DFT results

* CO2 (P42/mnm), at 2 GPa: LDA (remark: without LO-TO splitting) highest phonon wavenumber at q = 0 (without LO–TO splitting) 2370 cm^-1; vs observed: CO2 (alpha-CO2 (cubic), Pa-3): highest zone-centre phonon 2344 cm⁻¹ (film, 65 K, infrared transmission spectroscopy)
* Al3CuNi2 (P3m1, no. 156): GGA-PBEsol (remark: without LO-TO splitting) highest phonon wavenumber at q = 0 (without LO–TO splitting) 365 cm^-1